{"compound": "α-cristobalite SiO2", "space_group": "P43212", "system": "-2% uniaxial strain along [110]", "method": "DFT (PBE)", "volume [Å³/atom]": 14.9, "lab value": "unstrained SiO2 (P41212): volume = 14.27 Å³/atom (diffraction)"}
{"compound": "GaAl5P3Sb3", "space_group": "Cm", "method": "PET-OMat-S (machine-learned potential)", "volume [Å³/atom]": 25.3}
{"compound": "RbGeBr2I", "space_group": "P4/mmm", "method": "PBE+D3(BJ)-ATM", "volume [Å³/atom]": 35.3}
{"compound": "RuPtGeSi", "space_group": "P21", "method": "BLYP", "volume [Å³/atom]": 15.5}
{"compound": "MnAl2O4 spinel", "space_group": "Fd-3m", "system": "(001) biaxial strain, ε = -2.4%", "method": "rigid-ion Morse (force field)", "volume [Å³/atom]": 9.6}
{"compound": "arsenopyrite FeAsS", "system": "(100) biaxial strain, ε = -3%", "method": "DFT (LDA)", "remark": "doubtful", "volume [Å³/atom]": 13.1, "lab value": "unstrained FeAsS (P21/c): volume = 14.62 Å³/atom (diffraction)"}
{"compound": "TaNbCN", "space_group": "P3m1", "method": "DFT (PBEsol)", "volume [Å³/atom]": 11.0}
{"compound": "wurtzite InN", "space_group": "P63mc", "system": "+1.6% biaxial strain in the (0001) plane", "method": "PET-OMat-S (machine-learned potential)", "volume [Å³/atom]": 16.4, "lab value": "unstrained InN (P63mc): volume = 15.39 Å³/atom (diffraction)"}
{"compound": "Cs2PdI2F4", "space_group": "C2/m", "system": "-1.2% biaxial strain in the (010) plane", "method": "DFT (PBE)", "volume [Å³/atom]": 31.1}
{"compound": "Sr2HfMnO6", "space_group": "P4/mmm", "system": "at 10 GPa", "method": "SevenNet-l3i5 (machine-learned potential)", "remark": "not the ground state", "volume [Å³/atom]": 12.3}
{"compound": "β-FeB", "system": "(001) biaxial strain, ε = +1.6%", "method": "PET-OMat-S (machine-learned potential)", "volume [Å³/atom]": 8.1, "lab value": "unstrained FeB (Pnma): volume = 8.23 Å³/atom (300 K, diffraction)"}
{"compound": "Zr2NiZnAl2", "space_group": "C2/m", "system": "(001) biaxial strain, ε = -2%", "method": "DFT (PBE)", "volume [Å³/atom]": 16.6}
{"compound": "PbSn", "space_group": "R-3m", "system": "started as R3m", "method": "PET-OMAD-S (machine-learned potential)", "remark": "doubtful: it relaxed to a cell whose proportions differ from the given one's by over 8%", "volume [Å³/atom]": 30.2}
{"compound": "Ga7AlP3As5", "space_group": "Cm", "method": "GFN1-xTB (tight binding)", "volume [Å³/atom]": 23.1}
{"compound": "TlGaPAs", "space_group": "Pmm2", "method": "PET-MAD-S 1.6 (machine-learned potential)", "volume [Å³/atom]": 25.1}
{"compound": "orthorhombic Bi2S3", "system": "(001) biaxial strain, ε = -2.4%", "method": "r2SCAN+D3(BJ)", "volume [Å³/atom]": 24.3, "lab value": "unstrained Bi2S3 (Pnma): volume = 24.91 Å³/atom (diffraction)"}
{"compound": "Si2GeO6", "space_group": "C2", "system": "uniaxial [100] strain of +0.75%", "method": "rigid-ion Morse (force field)", "volume [Å³/atom]": 13.8}
{"compound": "MoP", "space_group": "P63/mmc", "method": "DFT (r2SCAN)", "volume [Å³/atom]": 14.4, "lab value": "MoP (P-6m2): volume = 14.35 Å³/atom (diffraction)"}
{"compound": "YGa2N3", "space_group": "P3m1", "method": "PET-MAD-S 1.6+D3(BJ) (machine-learned potential)", "volume [Å³/atom]": 13.4}
{"compound": "Ba3ZrTi2O9", "space_group": "Amm2", "system": "(001) biaxial strain, ε = -1%", "method": "PET-OMAD-S (machine-learned potential)", "volume [Å³/atom]": 13.1}
{"compound": "monoclinic HfO2", "space_group": "P21/c", "system": "-1% biaxial strain in the (010) plane", "method": "DFT (PBEsol)", "volume [Å³/atom]": 11.3, "lab value": "unstrained HfO2 (P21/c): volume = 11.53 Å³/atom (diffraction)"}
{"compound": "Ca2PbO4", "space_group": "Pbam", "method": "DFT (r2SCAN)", "volume [Å³/atom]": 13.9, "lab value": "volume = 13.73 Å³/atom (diffraction)"}
{"compound": "wurtzite AlP", "space_group": "P63mc", "method": "MACE-MPA-0+D3(BJ) (machine-learned potential)", "volume [Å³/atom]": 20.2}
{"compound": "MgSiN2", "space_group": "P-6m2", "method": "PBE+D3(BJ)", "volume [Å³/atom]": 12.9}
{"compound": "HfTiO4", "space_group": "P21/m", "system": "at 3 GPa", "method": "PET-MAD-S 1.6+D3(BJ) (machine-learned potential)", "volume [Å³/atom]": 10.5}
{"compound": "RbTl2CrF6", "space_group": "Fm-3m", "method": "PBE+U", "volume [Å³/atom]": 19.5}
{"compound": "Li2Pb5", "space_group": "P4/mbm", "method": "PET-OMAD-S (machine-learned potential)", "volume [Å³/atom]": 26.7}
{"compound": "InGa2B2P5", "space_group": "I-4m2", "method": "PBE+D3(BJ)", "volume [Å³/atom]": 17.3}
{"compound": "Na2CaH2Cl2", "space_group": "P4/mmm", "method": "SevenNet-l3i5+D3(BJ) (machine-learned potential)", "volume [Å³/atom]": 23.5}
{"compound": "In2GaAlO4", "space_group": "P-3m1", "method": "DFT (PBEsol)", "volume [Å³/atom]": 12.2}
{"compound": "TaAs", "space_group": "I41md", "method": "DFT (r2SCAN)", "volume [Å³/atom]": 17.4}
{"compound": "TaNbO5", "space_group": "Pm", "system": "under 12 GPa pressure", "method": "PET-MAD-S 1.6+D3(BJ) (machine-learned potential)", "volume [Å³/atom]": 11.9}